DFT results

According to PBEsol, Ti2InC MAX phase has a cell parameter a of 3.108 Å, a cell length c of 14.03 Å, a ρ_calc of 6.300 g/cm3, an average nearest-neighbor distance of 2.330 Å, a shortest bond length from Ti to its first coordination sphere of 2.106 Å and a distance from Ti to its farthest first-shell neighbor of 2.106 Å. In experiments on Ti2InC (P63/mmc), a = 3.134, c = 14.077 Å (polycrystal, X-ray diffraction) and the density is 6.2 g/cm³ (theoretical density from lattice parameters). At the PBEsol level, ordered Hf0.25Ti0.75O2 in C222, No. 21 (pressurized to 8 GPa) shows a cell parameter a of 5.379 Å, a b of 9.567 Å, a cell length c of 5.388 Å, a ρ_calc of 5.391 g/cm3, an average nearest-neighbor distance of 1.920 Å and a shortest bond length from O to its first coordination sphere of 1.891 Å.